{"compound": "orthorhombic tantalum oxide trifluoride", "space_group": "Immm", "system": "spin-paired calculation", "method": "r2SCAN+rVV10", "atomic volume [Å^3/atom]": 13}
{"compound": "monoclinic Cl6Cs3Sc", "space_group": "P21/c", "system": "spin-paired calculation", "method": "r2SCAN+rVV10", "atomic volume [Å^3/atom]": 35, "measured": "Cl6Cs3Sc (Fm-3m): volume 34.44 Å³/atom (293 K, diffraction)"}
{"compound": "monoclinic dicalcium pyrophosphate", "space_group": "P21/c", "method": "r2SCAN", "atomic volume [Å^3/atom]": 13, "measured": "Ca2P2O7 (P41): volume 12.27 Å³/atom (diffraction)"}
{"compound": "InAsO4", "space_group": "I41/a", "method": "r2SCAN+rVV10", "atomic volume [Å^3/atom]": 11}
{"compound": "orthorhombic CoNi2Ta", "space_group": "Ama2", "method": "r2SCAN", "atomic volume [Å^3/atom]": 12}
{"compound": "cubic BaRh2", "space_group": "P4332", "method": "r2SCAN", "atomic volume [Å^3/atom]": 25}
{"compound": "Zn2SiSe4", "space_group": "I-4", "method": "r2SCAN+rVV10", "atomic volume [Å^3/atom]": 23}
{"compound": "τ-manganese aluminum", "space_group": "P4/mmm", "method": "r2SCAN", "atomic volume [Å^3/atom]": 14}